| compound | symmetry | system | lab value | theory | remark | result |
|---|---|---|---|---|---|---|
| ordered W₀.₂₅Mo₀.₇₅S₂ | P6₃/mmc, no. 194 | - | - | TPSS | - | mean electron mass 0.89 electron masses |
| AlGaPAs | Pmm2, no. 25 | [010] axis strained uniaxially by -2.4% | - | GW (G0W0@PBE) | - | calculated band gap 1.56 eV |
| PtPdSi2 | Pmn21 | +0.5% uniaxial strain along [100] | - | MACE-MPA-0 (machine-learned potential) | - | energy relative to the unstrained cell 0.111 meV/atom; uniaxial stress, positive in tension 0.482 GPa |
| zinc-blende SiGe | F-43m | - | - | r2SCAN | - | volume 21.4 Å³ per atom |
| CuCo | P3m1, no. 156 | - | - | optB88-vdW | - | volume 11.3 Å³ per atom |
| Nb2CN | P4/mmm | - | - | PBE | - | density of states within about 0.4 eV of the Fermi level 0.430 states/eV per atom |
| GaN | P-6m2 | - | GaN (wurtzite, P63mc): Poisson's ratio 0.23 | LDA | doubtful: it relaxed to a cell whose proportions differ from the given one's by over 8% | elastic constant C13 41.05 GPa; elastic constant C33 45.33 GPa; elastic constant C44 24.14 GPa; Poisson's ratio (Hill average) 0.328 |
| AgHf₂ | I4/mmm, no. 139 | (001) biaxial strain, ε = -1.5% | - | PBEsol | - | strain normal to the (001) plane 1.938 % |
| Mo3VS5Se3 | P3m1 | - | - | optB86b-vdW | doubtful: it includes the strain energy of another functional's geometry | energy of formation -0.91 eV per atom |
| SnO₂ (tin dioxide) | P6₃/mmc, no. 194 | - | SnO2 (P42/mnm): volume 11.92 Å³/atom (diffraction) | PBEsol | - | volume 28.8 Å³ per atom |
| Rb2Cr2O7 | C2/c | -3% uniaxial strain along [010] | - | LDA | doubtful | mean electron mass 7.67 electron masses |
| L1₁-ordered CuPt | - | (0001) biaxial strain, ε = +1% | - | PBE | doubtful | density of states within about 0.2 eV of the Fermi level 0.460 states/eV per atom |
| As₂P₅I₃ | Cm, no. 8 | at 8 GPa | - | PBE+D3(BJ) | - | volume 20.4 Å³ per atom |
| Ga₂Li | Fm-3m, no. 225 | - | - | PBE+SOC | - | density of states within about 0.2 eV of the Fermi level 0.392 states/eV per atom; mean Fermi velocity 11.54 10⁵ m/s |
| Ga₃AlCdMgSe₈ | R3m, no. 160 | - | - | LDA | - | mean electron mass 0.07 electron masses |
| tetragonal strontium stannate | I4/mcm, no. 140 | - | SrSnO3 (Pnma): band gap 4.0 eV (approximate value) | r2SCAN | - | calculated band gap 2.18 eV |